Q: What does r2SCAN give for the (10-10) surface of GdOs2 (P63/mmc) (13.7 Å film)?
A: The magnetic moment per atom is 2.28 μB/atom.

Q: What does LDA give for an isolated sheet of ordered TiSnS0.5Se3.5 (Cm) (2 layers)?
A: The N(E) within ~0.2 eV of E_F is 0.256 states/eV per atom.

Task: estimate the HSE06 result for bismuth antimonate (I4_1/a).
Answer: V/N 13.6 Å³ per atom
Experiment gives BiSbO4 (C2/c) a volume of 12.86 Å³/atom (293 K, diffraction).

Task: estimate the HSE06 result for a neutral Al antisite on the Ga site (Al_Ga) (site 2 of 3) in YGa6AlN8 (P-42m) (32-atom cell).
Answer: avg. 1NN radial relaxation around the defect (+ outward, − inward) -0.049 Å and maximum host-atom displacement 0.050 Å

Q: What does optPBE-vdW give for a neutral Pd antisite on the Se site (Pd_Se) (next to 4 Ni) in PdNi5Se8 (I-4m2) (28-atom cell)?
A: The N(E) within ~0.4 eV of E_F is 0.572 states/eV per atom.

Task: estimate the mTASK result for a (110)-oriented surface of Sc2Zr2O7 (C2/m) (5.3 Å film).
Answer: electron affinity χ 1.03 eV

Q: What does PET-MAD-S 1.6 (machine-learned potential) give for SnPb2CdS4 (P4/mmm) (remark: doubtful: the cell and its end members may not have kept one structure)?
A: The energy of mixing ΔE_mix (reference states: Sn3CdS4 and Pb3CdS4, both in space group Pm-3m) is 4.176 meV per atom.

Task: estimate the MACE-MPA-0 (machine-learned potential) result for the (101) surface of CaWO4 (I41/a) (9.5 Å film).
Answer: surface energy σ 0.65 J m-2

Q: What does r2SCAN give for a neutral Rh-on-Ru antisite in RuRhCo (P3m1) (27-atom cell)?
A: The N(E) within ~0.4 eV of E_F is 1.139 states/eV per atom, the spin polarization near E_F is -16.63 % and the max. atomic spin moment m_s is 2.027 μB.

Q: What does PBEsol give for Sn substituting for Sb (site 2 of 2) in Sc5Sb4Bi (Immm) (25% Sn)?
A: The N(E) within ~0.4 eV of E_F is 0.356 states/eV per atom.

Q: What does r2SCAN give for a Sb atom occupying a Cr lattice site (Sb_Cr) (9-fold site) in Cr5B2P (Fmmm) (1 in 20)?
A: The lattice parameter a is 7.822 Å, the lattice parameter b is 7.887 Å, the c-axis length is 10.40 Å, the doped-site bond distance d_avg, averaged over the 9 nearest neighbours is 2.531 Å and the relative variation of the volume per atom is 3.129 %.

Q: What does r2SCAN give for Hf2Ta3Mo3C8 (P1)?
A: The lattice parameter a is 3.143 Å, the lattice parameter b is 7.120 Å and the c-axis length is 8.355 Å.

Task: estimate the PBEsol+DMFT result for Co3GaN (R-3m).
Answer: highest long-lived on-site d-electron moment in the paramagnetic (PM) phase 0.470 μB and maximum instantaneous local moment of a d shell 1.489 μB

Q: What does HSE06 give for an In substitutional (In_Te) in tellurium (P3_121) (1 in 27) (remark: doubtful: it includes the strain energy of another functional's geometry)?
A: The substitution energy E_sub is 0.48 eV.

Task: estimate the r2SCAN+SOC result for a (100)-oriented surface of LaRh2Si2N (I4/mmm) (6.0 Å film).
Answer: work function φ 3.88 eV

Task: estimate the LDA result for Pt substituting for Pd (next to 8 Mg, 1 Ni and 5 Pd) in Mg5Pd4Ni (P4/mmm) (1 in 16) (remark: doubtful: it includes the strain energy of another functional's geometry).
Answer: substitution energy E_sub -0.31 eV

Q: What does r2SCAN give for a Ga atom occupying a Si lattice site (Ga_Si) (site 1 of 2) in ordered Sn0.5Si1.5GeC (C2) (1 in 18)?
A: The calculated width of the largest electronic gap close to E_F is 0.455 eV and the calculated energy separation between the highest filled and lowest empty states is 0.000 eV.

Task: estimate the PBEsol result for a Cd atom occupying an Al lattice site (Cd_Al) in U3Fe2NiAl3 (P-62m) (1 in 9) (remark: doubtful).
Answer: substitution energy E_sub 1.28 eV

Q: What does HSE06 give for a (100)-oriented surface of AgCu2Al (Pmmn) (6.4 Å film) (remark: doubtful: it includes the strain energy of another functional's geometry)?
A: The surface energy σ is 1.16 J m-2.

Q: What does PET-OMat-S (machine-learned potential) give for TiNbCo2Al10 (I4/mmm)?
A: The G_Hill is 70.22 GPa, the Young's modulus (Voigt–Reuss–Hill average) is 174.1 GPa, the Γ-point frequency of the computational cell's topmost phonon branch is 395.2 1/cm, the energy of mixing ΔE_mix (reference states: NbCoAl5 and TiCoAl5, both in space group P4/mmm) is -2.864 meV per atom, the Poisson's ratio from the Hill-averaged bulk and shear moduli is 0.240 and the longitudinal wave velocity of the polycrystalline aggregate is 7.115 km/s.

Task: estimate the LDA result for ordered AlAs0.25P0.25Sb0.5 (P2/m) (remark: doubtful: it includes the strain energy of another functional's geometry).
Answer: energy of mixing ΔE_mix (reference states: Al2AsSb and Al2PSb, both in space group R-3m) 3.630 meV per atom

Task: estimate the PBEsol result for a neutral missing Pt atom (v_Pt) (site 1 of 2) in Ca8Pt5Au (I-4) (28-atom cell).
Answer: N(E) within ~0.4 eV of E_F 0.412 states/eV per atom

Task: estimate the HISS result for the (001) surface of Sr8Ca (I4/mmm) (8.8 Å film).
Answer: calculated band-gap energy 0.00 eV

Q: What does r2SCAN give for a W atom occupying a Ti lattice site (W_Ti) (site 1 of 4) in Ti8CN4 (P-4m2) (1 in 16)?
A: The lattice parameter a is 4.206 Å, the c-axis length is 8.568 Å, the doped-site bond distance d_avg, averaged over the 4 nearest neighbours is 2.132 Å and the relative variation of the volume per atom is -0.209 %.

Task: estimate the BEEF-vdW result for YCoSi (P4/nmm) (remark: doubtful: it includes the strain energy of another functional's geometry).
Answer: formation enthalpy -0.72 eV atom⁻¹

Q: What does HSE06 give for a (0001)-oriented surface of Pd3AuSb8 (R-3) (3.8 Å film) (remark: doubtful: it includes the strain energy of another functional's geometry)?
A: The surface energy σ is 0.43 J m-2.

Q: What does r2SCAN give for the (110) surface of HfTiMoCo (F-43m) (8.8 Å film)?
A: The mean NN distance is 2.579 Å, the slab thickness between the outermost nuclei is 6.736 Å and the minimum nearest-neighbour distance is 2.466 Å.

Task: estimate the HSE06 result for a (100)-oriented surface of rubidium hydrogen sulfide (Cmcm) (12.2 Å film).
Answer: electron affinity χ 1.07 eV

Task: estimate the PBEsol result for a (110)-oriented surface of YAlC (Cmcm) (13.0 Å film).
Answer: surface energy σ 2.23 J m-2

Task: estimate the GW (G0W0@r2SCAN) result for a P atom occupying a Te lattice site (P_Te) in Y2Se2Te (Immm) (1 in 7).
Answer: calculated energy separation between the highest filled and lowest empty states 1.343 eV

Task: estimate the MACE-MPA-0 (machine-learned potential) result for NaScAs2O7 (C2).
Answer: V/N 13.7 Å³ per atom

Q: What does HSE06 give for an O atom occupying a N lattice site (O_N) (site 2 of 5) in GaAl5N5P (Cm) (1 in 15)?
A: The calculated width of the largest electronic gap close to E_F is 0.743 eV and the calculated energy separation between the highest filled and lowest empty states is 0.000 eV.